triclinic LiHgBO3 in P-1 | PBEsol | theoretical density 5.98 g/cc
TiCoAuIn in P4/nmm | r²SCAN | theoretical density 10.82 g/cc | E_compound − E_competing phases 59 meV atom⁻¹ | cohesive energy E_c 4.12 eV per atom | N(E_F) 0.35 per eV per atom
trigonal KLaS2 in P-3m1 | r2SCAN+rVV10 | volume 29.2 Å³/atom; vs experimental value: KLaS2 (R-3m): volume = 28.79 Å³/atom (300 K, diffraction)
TmRhSn in P-62m | PBE (remark: 4f moments left out) | net spin moment 0.00 μB/atom
orthorhombic K3Ni2O4 in Cmcm | PBE | net spin moment 0.11 μB/atom
orthorhombic KLi2As in Pmmn | HSE06 | theoretical E_g^dir 1.37 eV | theoretical density 2.28 g/cc | E_compound − E_competing phases -13 meV atom⁻¹
cubic NbCoSn in F-43m | PBE | net spin moment 0.00 μB/atom
orthorhombic BaLaCuSe3 in Cmcm | r²SCAN | net spin moment 0.00 μB/atom
hexagonal YPt2In in P6_3/mmc | r²SCAN | volume 20.2 Å³/atom
orthorhombic Na2CdPb in Cmcm | r²SCAN | ΔE_f -0.22 eV per atom
orthorhombic Na2ZnF4 in Pbam | PET-MAD corrected by r2SCAN | magnitude of the volume change on melting 11.8 % | gravimetric heat of fusion L_f 363 kJ/kg
tetragonal PbF4 in I4_1/a | PBE | theoretical band-gap energy 1.51 eV